According to PBE, a (112̄0)-oriented Y₂C electride surface (R3̄m, No. 166) (t_film = 7.2 Å) has a WF of 2.78 eV. When Y2C (R-3m) is measured, the work function is 2.9 eV (polycrystal, photoelectron spectroscopy).
At the vdW-DF-cx level, a sheet of HfTe2 (P-3m1) (4 layers) shows a WF of 4.89 eV.
At the RPBE level, a two-dimensional crystal of VSSe (remark: doubtful) shows a WF of 5.35 eV.
According to revPBE, the (10-10) surface of ZrN (P63/mmc) (8.2 Å film) has a WF of 3.29 eV. Experiment gives ZrN (Fm-3m) a work function of 3.9 eV.
According to r2SCAN, a (001)-oriented CoFe surface (P2/c, No. 13) (t_film = 5.7 Å) has a WF of 4.26 eV.
At the PBEsol level, a (112̄0)-oriented δ-WN surface (P6̄m2, No. 187) (t_film = 4.3 Å) shows a WF of 4.48 eV. In the lab, WN (phase not stated) shows a work function of 5 eV.
According to PBE, a (010)-oriented ZrSi2-type HfGe₂ surface (t_film = 14.7 Å) has a WF of 4.15 eV.
At the PBEsol level, a (010) surface slab of TaWSi₄ (thickness ≈ 8 Å, indexed as {001} in the underlying tetragonal cell, As substituted for the outermost Si) shows a WF of 4.75 eV.